DFT results

Within r2SCAN meta-GGA, cubic MgNi₃B (Pm3̄m) is found to have an atomic volume of 11.2 Å³/atom.
In experiments on CoO2 (Cm), the volume is 10.12 Å³/atom (diffraction). orthorhombic CoO₂ (Pnnm) was studied in r²SCAN+U, where its atomic volume equals 8.3 Å³/atom.
Tl2CaCuCl6 (P4/mmm) was studied in r²SCAN+rVV10, where its atomic volume equals 26.1 Å³/atom.
As measured, C34H18O2 (C2) has a volume of 10.39 Å³/atom (296 K, diffraction). Within r²SCAN+rVV10, monoclinic C₃₄H₁₈O₂ (C2) is found to have an atomic volume of 9.8 Å³/atom.
Within r²SCAN+rVV10, EuYAgTe3 (Cmcm) is found to have an atomic volume of 29.8 Å³/atom.
When Rb4(O2)3 (I-43d) is measured, the volume is 20.03 Å³/atom (diffraction). triclinic Rb₄(O₂)₃ (P1) was studied in r2SCAN meta-GGA, where its atomic volume equals 19.6 Å³/atom.
rhombohedral K₂NiRh₃F₁₂ (R3̄m) was studied in r²SCAN+U, where its atomic volume equals 15.7 Å³/atom.
Within r2SCAN meta-GGA, Cs3Rb2NpF9 (P-3m1) is found to have an atomic volume of 25.4 Å³/atom.